According to PBEsol, Sc$_{2}$Co$_{4}$BCSi$_{2}$ (space group Amm2) has a volume of 11.2 Å³ per atom.

At the r2SCAN level, Mo$_{2}$RuIr$_{5}$Al$_{4}$ (space group I4/mmm) shows a volume of 13.8 Å³ per atom.

At the r²SCAN+SOC level, β-plumbic oxide (space group P4$_{2}$/mnm) (+1% biaxial strain parallel to (110)) shows a volume of 14.3 Å³ per atom. Experimentally, unstrained PbO2 (P42/mnm) has a volume of 13.88 Å³/atom (diffraction).

At the PET-OMAD-S+D3(BJ) (machine-learned potential) level, CdMgSTe (space group Pmm2) (-2.25% biaxial strain in the (100) plane) shows a volume of 26.7 Å³ per atom.

According to PET-OMat-S (machine-learned potential), Sc$_{2}$AlSiGe (space group Imm2) has a volume of 18.3 Å³ per atom.

According to WC, Y$_{3}$Au$_{2}$In (space group P4/mmm) (-1% biaxial strain parallel to (100)) has a volume of 23.0 Å³ per atom.

At the rev-vdW-DF2 level, HfSnO$_{4}$ (space group C2/c) shows a volume of 11.4 Å³ per atom.

According to PBEsol, BaP$_{2}$ (space group I4$_{1}$/amd) has a volume of 23.9 Å³ per atom.

According to PET-OMAD-S (machine-learned potential), Al5As2Sb3 (space group R-3m) (-2% biaxial strain in the (11-20) plane) has a volume of 20.4 Å³ per atom.

According to r2SCAN, Zr$_{3}$Li$_{3}$Cu$_{2}$ (space group P$\bar{6}$2m) has a volume of 18.6 Å³ per atom.

At the LDA level, zincblende gallium(III) antimonide shows a volume of 27.8 Å³ per atom.

At the PBEsol level, SrZn$_{2}$P$_{2}$ (space group I4/mmm) shows a volume of 19.3 Å³ per atom.

According to PBEsol, LuTaS$_{4}$ (space group C2/c) (+1% [001] uniaxial strain) has a volume of 20.3 Å³ per atom.

According to HSE06, zircon-type lutetium vanadate (space group I4$_{1}$/amd) has a volume of 12.8 Å³ per atom. In the lab, LuVO4 (I41/amd) shows a volume of 12.80 Å³/atom (298 K, diffraction).

At the BEEF-vdW level, Pb$_{4}$GeCSn$_{2}$ (space group R3m) shows a volume of 35.0 Å³ per atom.

At the PBEsol level, ZrAuZn$_{2}$ (space group F$\bar{4}$3m) shows a volume of 16.6 Å³ per atom.

At the SG4 level, L12 Pt$_{3}$In (space group Pm$\bar{3}$m) shows a volume of 15.9 Å³ per atom. Experiment gives it a volume of 15.86 Å³/atom (diffraction).

According to HSE06, MnInAl2 (space group I4/mmm) (remark: doubtful) has a volume of 18.3 Å³ per atom.

At the PBEsol level, LaPdSi (space group P$\bar{6}$m2) shows a volume of 21.7 Å³ per atom.

According to LDA, MoV$_{2}$S$_{6}$ (space group R$\bar{3}$) (+1.6% [11$\bar{2}$0] uniaxial strain) has a volume of 16.0 Å³ per atom.

At the HISS level, Ba$_{2}$CoAgN (space group P4/mmm) shows a volume of 23.6 Å³ per atom.

At the TM level, LiIn$_{2}$SbTe$_{2}$ (space group I$\bar{4}$m2) (-1.5% biaxial strain parallel to (110)) shows a volume of 32.5 Å³ per atom.

At the PBEsol level, Nb10SnPb (space group C2/m) shows a volume of 18.2 Å³ per atom.

According to r2SCAN, RbCsY$_{2}$Se$_{4}$ (space group P$\bar{6}$m2) has a volume of 31.6 Å³ per atom.